First-principles data

1. half-Heusler NbIrGe, uniaxial [111] strain of -3%: DFT-PBEsol cell volume per atom 17.4 Å3/atom [expt.: unstrained NbIrGe (Pnma): volume 15.52 Å³/atom (diffraction)]
2. Nb₂IrCo₅ (Amm2, No. 38): DFT-PBEsol cell volume per atom 12.2 Å3/atom
3. ZrNi2P2 (I4/mmm), +1% biaxial strain in the (100) plane: DFT-r2SCAN cell volume per atom 13.1 Å3/atom
4. Y₂Ni₂Te (P6̄m2, No. 187), +2% isotropic strain within the (0001) plane: DFT-PBEsol cell volume per atom 21.9 Å3/atom
5. wolframite-type scandium orthotantalate, +0.75% isotropic strain within the (010) plane: HSE12s cell volume per atom 11.6 Å3/atom
6. V₄Pd (Fmmm, No. 69): PET-OMat-S (machine-learned potential) cell volume per atom 13.8 Å3/atom
7. titanium(IV) oxide (TiO₂) (C2/m, No. 12): DFT-r2SCAN cell volume per atom 11.7 Å3/atom [expt.: TiO2 (P42/mnm): volume 10.39 Å³/atom (300 K, diffraction)]
8. MgHg2Te3 (Imm2), at 2 GPa: DFT-r2SCAN cell volume per atom 33.3 Å3/atom